With DFT-PBEsol, we obtain for La2Al2PbGe3 [P3m1] a bulk elastic modulus of 64 GPa.
With DFT-r2SCAN, we obtain for La5YBi2Te4 [C2] a bulk elastic modulus of 56 GPa.
With MACE-MPA-0 (machine-learned potential), we obtain for Ir5Zr [P2/m, monoclinic] a bulk elastic modulus of 303 GPa.
With DFT-PBEsol, we obtain for In2BiSe [C2/m] a bulk elastic modulus of 54 GPa.
With MACE-MPA-0 (machine-learned potential), we obtain for GaLa2Pd6 [C2/m, monoclinic] a bulk elastic modulus of 99 GPa.
When MgAl2O4 (Cmcm) is measured, the bulk modulus is 204 GPa (powder, X-ray diffraction in a helium-loaded diamond anvil cell). With SevenNet-0+D3(BJ) (machine-learned potential), we obtain for magnesium aluminate [Cmcm, orthorhombic] a bulk elastic modulus of 208 GPa.
With DFT-PBEsol, we obtain for Be3HgS2Te2 [Cmm2, orthorhombic] a bulk elastic modulus of 66 GPa.
With MACE-MPA-0 (machine-learned potential), we obtain for LaMo2O8Y [I-4m2, tetragonal] a bulk elastic modulus of 108 GPa.